Computed values

| Crystal | Symmetry | System | Functional | Remark | Computed band gap [eV] | measured |
|---|---|---|---|---|---|---|
| (0001) phenacite-type germanium nitride surface | - | thickness t = 6.2 Å | HSE06@PBE | - | 2.19 | - |
| half-Heusler LiCdAs | F-43m | - | rev-vdW-DF2 | - | 0.00 | - |
| B₄C₂TeSe | - | sheet | HSE06 | - | 0.00 | - |
| orthorhombic ZnGeN2 | Pna21 | (100) surface, 11.0 Å film | optB88-vdW | - | 1.03 | bulk ZnGeN2 (Pna21): band gap 3.2 eV |
| Al₂BiScO₆ | R3 | - | HSEsol | - | 4.13 | - |
| (010) Pb₃GeSn₂ surface | Imm2 | thickness t = 7.0 Å | PBEsol+D3(BJ) | - | 0.00 | - |
| Sn₃Se₄S₂ | P-1 | - | PBEsol | - | 0.50 | - |
| Co₂LaGe | R-3m | - | LDA | - | 0.00 | - |
| hexagonal diamond (carbon) | - | (10-10) face, H-capped slab of thickness 4.3 Å | PBEsol | - | 2.55 | bulk C (diamond, Fd-3m): band gap 5.45 eV (298 K) |
| SnHfS₄ | Imma | - | PBE | - | 0.41 | - |
| InGaZnO4 | R3m | (11-20) surface, 5.0 Å film | PBE0+D4 | doubtful: the cell's symmetry or starting geometry may have kept it from a lower structure | 3.31 | bulk InGaZnO4 (R-3m): band gap 3.27 eV (powder, optical gap) |
| (11-20) Zn₂MgTe₃ surface | P3m1 | thickness t = 6.7 Å | PBE | - | 1.90 | - |
| tetragonal SrTiO3 | I4/mcm | - | HSE03 | - | 3.11 | band gap 3.26 eV (perovskite, single crystal, 3 K, optical absorption) |
| β-mercury sulfide | - | - | PBEsol | - | 0.00 | HgS (F-43m): optical gap 0.54 eV (film, absorption edge from transmission and reflection) |
| (11-20) ZnMgO₂ surface | R-3m | thickness t = 6.0 Å | PBEsol | - | 1.11 | Mg0.5Zn0.5O (alloy): band gap 4.5 eV (film, metastable solid solution) |
| MoWO₆ | Pmn2₁ | sheet, 1 layer thick | HSE06@PBE | - | 2.87 | - |
| YSc2InN4 | C2/m | - | LDA | - | 0.84 | - |
| GeSn₂Si₃N₈ | Pm | - | PBEsol | - | 1.97 | - |
| Ga₂TeSe | R3m | sheet, 1 layer thick | revPBE+D3(BJ) | - | 1.34 | GaTe0.5Se0.5 (alloy, monoclinic, C2/m): band gap 1.8 eV (nanostructure, photoluminescence) |
| GaAlCu₂Se₄ | I-4 | - | PBE0+D3(BJ) | - | 2.21 | CuAl0.5Ga0.5Se2 (alloy): band gap 2.21 eV (single crystal, 10 K, from A exciton series, wavelength-modulated reflectivity) |
| Cd2SnO4 | - | (010) film, about 10 Å thick, with Zn for the outermost Cd | PBE | - | 0.92 | - |
| lanthanum zirconate pyrochlore | - | - | PBEsol | - | 3.90 | - |
| chromium silicon telluride | R-3 | - | PBE+D3(BJ) | - | 0.23 | band gap 0.4 eV (layered rhombohedral R-3, single crystal, 300 K, UV-visible absorption) |
| (010) GaAl₂Li₃O₆ surface | C2/m | thickness t = 12.8 Å | HSE06@PBE | - | 5.17 | - |